DFT results

compound	space group	theory	B0 [GPa]	experiment
BeGaBO₄	I4̄	r2SCAN meta-GGA	179	-
C₁₆H₂₀B₂N₂	P1̄	r2SCAN+D4	10	-
Sr₄CdSi	P2₁/m	r2SCAN meta-GGA	25	-
Bi4Se5S	P21/m	r2SCAN+rVV10	30	-
LaCo3O6	Cmcm	r2SCAN meta-GGA	163	-
Ag₂InAlTe₄	I4̄	r2SCAN+rVV10	47	-
indium tribromide	R3̄m	r2SCAN meta-GGA	8	-
niobium(IV) oxide	I4/mmm	r2SCAN+rVV10	184	NbO2 (distorted rutile (alpha), I41/a): bulk modulus 230 GPa (powder, equation of state from x-ray diffraction)
Ba4PdSb2	I-42d	r2SCAN+rVV10	29	-
YAg3OBr3Cl	P4/nmm	r2SCAN meta-GGA	41	-
mercuric fluorosilicate	R3̄	r2SCAN meta-GGA	32	-
Au₃Sn₂Ge₃As₆	I4̄3m	r2SCAN meta-GGA	72	-
SrC₃Cl	P2₁/m	r2SCAN meta-GGA	100	-
Cu₂(NH₃)₄SO₄	P4̄2₁c	r2SCAN+U	29	-
HfRe₂B	Cmcm	r2SCAN meta-GGA	278	-
Ca2HfO4	Pbam	r2SCAN meta-GGA	136	-
PdPtCd₂	P4/mmm	r2SCAN meta-GGA	143	-
LiVMoN₃	P6₃mc	r2SCAN meta-GGA	205	-
KCo₂S₂	I4/mmm	r2SCAN meta-GGA	53	-
BeSiSe₃	Cc	r2SCAN+rVV10	46	-
rhodium ditelluride	Pa3̄	r2SCAN+rVV10	109	-
Rb₂NpO₄	I4/mmm	r2SCAN+U	57	-
Hg2SnSiP4	I-4	r2SCAN meta-GGA	74	-
ZnGaAl₂	R3̄m	r2SCAN+rVV10	85	-